crystal	symmetry	system	experiment	method	remark	result
NaHNb2O6	#146	-	-	DFT (PBEsol)	-	hole mass (harmonic mean over directions) 2.605 m_e
SnWS4	#187	-	-	HSE03	-	theoretical smallest direct gap 1.454 eV
Sr2BiTaO6	P4/mmm	-	-	LAK	doubtful: it includes the strain energy of another functional's geometry	energy of formation -2.55 eV per atom
SnGe3Si2P8	Pm	-	-	MACE-MPA-0 (machine-learned potential)	-	energy of formation 0.11 eV per atom
SnGeSTe	#160	-	-	CHGNet 0.3.0 (machine-learned potential)	without LO-TO splitting	top optical phonon 151 cm⁻¹
InCuAgIr	#47	(001) biaxial strain, ε = -0.75%	-	PET-MAD-S 1.6 (machine-learned potential)	-	volume 15.5 Å³ per atom
W3Ta4	R3m	-	-	PET-OMat-S (machine-learned potential)	-	elastic constant C11 239.6 GPa; elastic constant C12 213.9 GPa; elastic constant C13 162.3 GPa; elastic constant C33 313.9 GPa; elastic constant C44 -24.70 GPa
YNbO4	P21	-	YNbO4 (monoclinic fergusonite, C2/c): band gap = 4.55 eV (powder, UV-vis diffuse reflectance)	HSE06@PBE	-	theoretical smallest direct gap 5.067 eV
LiNaB2O4	#82	at 6 GPa	-	DFT (PBE)	doubtful	hole mass (harmonic mean over directions) 2.551 m_e
CuCo2CrO4	C2/m	+1% biaxial strain in the (001) plane	-	DFT (LDA)	-	net moment 0.51 μB per atom
lead zirconate titanate 50/50 (Pb2ZrTiO6)	#99	(001) biaxial strain, ε = -1.5%	-	DFT (LDA)	-	volume 13.0 Å³ per atom
Pb2F2ClBr	P4mm	-1.5% uniaxial strain along [100]	-	PET-MAD-S 1.6 (machine-learned potential)	-	energy relative to the unstrained cell 0.723 meV/atom; uniaxial stress, positive in tension -0.731 GPa
AlZrHfN3	#156	-	-	DFT (LDA)	-	density of states within about 0.2 eV of the Fermi level 0.167 states/eV per atom
CdPbSe2	#166	-	-	revTPSS	-	mean electron mass 0.20 electron masses
PtTiSi2	#47	-	-	AM05	-	energy of formation -0.70 eV per atom
cubic zirconium(III) nitride	-	-	C44 = 138 GPa (rock salt), Poisson's ratio = 0.25, Debye temperature = 515 K (B1, calorimetric, computed per mole of metal atoms, not per mole of all atoms, low-temperature specific heat)	DFT (PBE)	-	elastic constant C44 123.0 GPa; Poisson's ratio (Hill average) 0.245; longitudinal speed of sound in a polycrystal 7.955 km/s; transverse speed of sound in a polycrystal 4.623 km/s; elastic Debye temperature 666.2 K
NiY6I10	#2	uniaxial strain ∥ [001]: +1.5%, transverse dimensions constant	-	DFT (PBEsol)	-	theoretical band gap 0.33 eV
RuCuAl4	P4/mmm	-	-	SCAN	-	theoretical band gap 0.00 eV
WTa	#65	(100) biaxial strain, ε = -2.4%	-	DFT (PBEsol)	-	volume 16.1 Å³ per atom
ordered ZnS0.25Se0.75	#160	-	-	DFT (PBEsol)	without LO-TO splitting	top optical phonon 313 cm⁻¹
CrW4	#166	(11-20) biaxial strain, ε = -2%	-	PET-OMat-S (machine-learned potential)	-	volume 15.0 Å³ per atom
Hf3CaBa2O9	#164	-	-	SevenNet-0 (machine-learned potential)	-	volume 14.5 Å³ per atom
Zr2SnSrO6	#123	-	-	DFT (r2SCAN)	-	theoretical band gap 3.29 eV
ScAl5N6	C2/m	-1% uniaxial strain along [010]	-	DFT (PBEsol)	-	theoretical smallest direct gap 3.228 eV
AlIn3P2As2	#8	(100) biaxial strain, ε = +4.5%	-	DFT (LDA)	-	volume 26.4 Å³ per atom
copper aluminum dioxide (CuAlO2)	#122	(001) biaxial strain, ε = +1.6%	-	DFT (PBE)	doubtful	density of states within about 0.2 eV of the Fermi level 0.071 states/eV per atom
calcite-type vanadium(III) borate	-	(0001) biaxial strain, ε = -2.4%	-	DFT (PBEsol)	-	strain normal to the (0001) plane 2.836 %
GeS2	P42/nmc	-	GeS2 (I-42d): volume = 22.88 Å³/atom (diffraction)	LDA+SOC	-	volume 20.8 Å³ per atom
SiO2	Cmce	-	SiO2 (amorphous, fused silica): band gap = 8.9 eV	DFT (PBEsol)	-	theoretical band gap 5.49 eV
MgZnSe2	R-3m	-	-	PET-MAD-S 1.6 (machine-learned potential)	-	shear modulus (Hill average) 31.51 GPa; Young's modulus (Hill average) 82.39 GPa; elastic constant C11 120.8 GPa; elastic constant C12 51.89 GPa; elastic constant C13 41.67 GPa; elastic constant C33 130.0 GPa
AlGa2As3	#9	-	-	GFN1-xTB (tight binding)	-	shear modulus (Hill average) 27.98 GPa; Young's modulus (Hill average) 72.54 GPa; highest zone-centre vibration of the computed cell 327.4 cm⁻¹; energy relative to the Imm2 order -0.087 meV/atom
CdK2F2I2	#123	-	-	DFT (LDA)	-	volume 27.2 Å³ per atom